Calculated properties

In experiments on TaNi3 (Pmmn), the volume is 12.22 Å³/atom (diffraction). r2SCAN meta-GGA predicts that orthorhombic TaNi₃ has a volume of 12 Å3/atom. HSEsol predicts that Cs₁₆Hg₇CdI₈Br₂₄ (Cm) has a volume of 43 Å3/atom. HSEsol gives Ca7Ag16InTe16 (P-3m1) a volume of 27 Å3/atom. r2SCAN meta-GGA predicts that Rh₂IrTe₆ (C2/m) has a volume of 24 Å3/atom. r2SCAN meta-GGA predicts that Pd₂Te (Pnma) has a volume of 18 Å3/atom. r2SCAN meta-GGA predicts that Zr₁₀N₂H (P1) (spin-restricted) has a volume of 19 Å3/atom. Measurements on NaInSi2O6 (C2/c) find a volume of 11.59 Å³/atom (diffraction). r2SCAN meta-GGA gives NaInSi2O6 (C2/c) a volume of 12 Å3/atom. r2SCAN meta-GGA predicts that LaGdO₂ (R-3m) has a volume of 16 Å3/atom. r2SCAN meta-GGA gives Li₂ScIn₂ (R-3m) a volume of 21 Å3/atom. Measurements on AgAlSe2 (I-42d) find a volume of 23.83 Å³/atom (diffraction). r2SCAN meta-GGA gives chalcopyrite silver aluminium diselenide a volume of 25 Å3/atom. r2SCANh gives CuAl3As2Se2 (P-4m2) a volume of 22 Å3/atom. HSE06 hybrid DFT gives Y₁₆SnC₇S₈ (P-1) a volume of 20 Å3/atom. r2SCAN meta-GGA gives Sc₇As₂Te₂ (Imm2) a volume of 22 Å3/atom. r2SCAN meta-GGA gives Mo3MnB4 (Pmm2) a volume of 10 Å3/atom. In the lab, TaMn2 (P63/mmc) shows a volume of 13.26 Å³/atom (diffraction). r2SCAN meta-GGA predicts that TaMn₂ Laves phase has a volume of 14 Å3/atom. r2SCAN+rVV10 gives Sr₂OSe (P4/nmm) a volume of 24 Å3/atom. HSE06 hybrid DFT predicts that Ba₃Fe₃TaSi₂O₁₄ (P321) has a volume of 15 Å3/atom. r2SCAN+rVV10 predicts that CuInSeS (I2₁2₁2₁) has a volume of 23 Å3/atom. r2SCAN+rVV10 predicts that Cu2CdSn3S8 (R-3m) has a volume of 21 Å3/atom. r2SCANh gives sulvanite Cu3NbTe4 (P-43m) a volume of 27 Å3/atom. r2SCAN meta-GGA gives Sr3Bi2O (Pbam) a volume of 31 Å3/atom. HSEsol gives PbCd₁₆Zn₁₅Se₃₂ (I-4m2) a volume of 25 Å3/atom. r2SCAN meta-GGA predicts that Rb₂Ti₂O₅ (rubidium dititanate) (C2/m) has a volume of 17 Å3/atom. r2SCAN+rVV10 gives LiAgGa₂ (P4/mmm) a volume of 16 Å3/atom. In the lab, Th2Au (I4/mcm) shows a volume of 27.79 Å³/atom (diffraction). r2SCAN+rVV10 gives Th2Au (I4/mcm) a volume of 28 Å3/atom. r2SCAN0 gives Sr₂₃PbHf₄O₃₂ (Cmmm) a volume of 17 Å3/atom. PBE0 gives HgZn₇Ge₈Te₈O₄₈ (P312) a volume of 11 Å3/atom. r2SCAN+rVV10 predicts that LiGeSbSe3 (P1) has a volume of 23 Å3/atom. r2SCAN meta-GGA predicts that ZnAl10O16 (Cm) has a volume of 9 Å3/atom. r2SCAN meta-GGA predicts that Mo4Cr5 (I4/mmm) has a volume of 14 Å3/atom. r2SCAN+rVV10 gives KRu₂Sb₂ (I4/mmm) a volume of 23 Å3/atom. r2SCAN meta-GGA gives Ti₂PdAl₃ (P6₃/mmc) a volume of 16 Å3/atom.